| Compound | Symmetry | Case | Functional | Remark | Result | expt. |
|---|---|---|---|---|---|---|
| Bi₂Se₂Te | - | 2D slab, biaxially strained in plane by +1% | PBE | - | lowest optical phonon at the zone centre (negative if imaginary) 38.17 cm⁻¹ | - |
| hexagonal Mg₂Ni | #180 | ε_biax = +1.5% in the (101̄0) plane, all other strains zero | MACE-MPA-0 (machine-learned potential) | - | energy relative to the unstrained cell 3.510 meV/atom; mean in-plane stress, positive in tension 2.094 GPa | - |
| rock-salt CHf | #225 | biaxially strained by -1% in the (001) plane | PBE | - | density 12.77 g/cm³; mean distance to the nearest neighbour 2.303 Å; shortest distance from C to its first shell of neighbours 2.303 Å; longest distance from C to its first shell of neighbours 2.336 Å; strain normal to the (001) plane 0.411 % | unstrained CHf (cubic, Fm-3m): density 12.3 g/cm³ (293 K) |
| GeSi | #166 | biaxially strained by -1% in the (0001) plane | GFN1-xTB (tight binding) | - | energy relative to the unstrained cell 2.449 meV/atom; mean in-plane stress, positive in tension -1.726 GPa | - |
| MgO₄Zn₃ | #38 | ε = +2% along [100], all other strain components zero | PBEsol | - | theoretical smallest direct gap 1.223 eV | MgO4Zn3 (alloy, P63mc): band gap 3.83 eV (film, optical absorption) |
| Ti3FeAl2B | Fd-3m | - | PBE | - | net magnetic moment 0.00 μB/atom | - |
| Ba₂I₂O | #65 | - | r2SCAN+D3(BJ) | doubtful: it includes the strain energy of another functional's geometry | formation energy -2.42 eV/atom | - |
| BP | - | 2D slab | PBE+D3(BJ) | - | mean in-plane Young's modulus of the sheet 139.3 N/m | - |
| AgMo | #65 | - | MACE-MPA-0 (machine-learned potential) | without LO-TO splitting | highest zone-center phonon frequency 173 cm-1 | - |
| Al₂AsGaLa₂ | #44 | biaxially strained by +1.6% in the (001) plane | PBE | - | volume 24.6 Å³/atom | - |
| ZB InP | - | - | PBEsol | - | theoretical band gap 0.38 eV | band gap 1.41 eV (zincblende, 0 K) |
| GeSSeSn | #26 | - | r2SCAN+rVV10 | - | hole mass (harmonic mean over directions) 0.287 m_e | - |
| HfO₄Sn | #115 | - | r²SCAN | doubtful: it includes the strain energy of another functional's geometry | formation energy -2.79 eV/atom | - |
| CaSc₂Sn₂ | #99 | under 6 GPa pressure | MS2 | doubtful: the gap is so narrow that the bands may be crossed or inverted | theoretical smallest direct gap 0.219 eV | - |
| Ge₂Se₂SnTe | #156 | ε = +1.5% along [112̄0], all other strain components zero | PBE | - | mean distance to the nearest neighbour 2.803 Å; shortest distance from Te to its first shell of neighbours 2.847 Å; longest distance from Te to its first shell of neighbours 2.854 Å | - |
| wurtzite CuI | #186 | - | r2SCAN+D3(BJ) | - | theoretical band gap 1.79 eV | CuI (γ, F-43m): band gap 3.1 eV (direct) |
| AgCuNa₂O₄ | #38 | - | PBE | - | volume 14.7 Å³/atom | - |
| Ge₅Si₄Sn | #119 | biaxially strained by -3.6% in the (001) plane | r²SCAN | without LO-TO splitting | highest zone-center phonon frequency 424 cm-1 | - |
| Zr3Ti2O10 | I4/mmm | - | WC | - | theoretical smallest direct gap 1.436 eV | - |
| alpha-quartz-type CO₂ | - | under 10 GPa pressure | GW (G0W0 from PBEsol) | - | theoretical smallest direct gap 9.569 eV | - |
| InGaAl2N4 | Pm | -0.75% uniaxial strain along [100] | PBEsol | without LO-TO splitting | highest zone-center phonon frequency 726 cm-1 | - |
| CuMnTe₂ | #164 | - | PBE | - | density of states within about 0.2 eV of the Fermi level 0.481 states/eV per atom; largest spin moment on one atom 3.727 μB | - |
| CuN₂RbSc | #115 | - | LDA | - | net magnetic moment 0.00 μB/atom | - |
| PtS₂Se₂Ti | - | 2D slab, lattice parameters set to SnPtS₂Se₂ values | r²SCAN | doubtful | ionization energy 6.08 eV | - |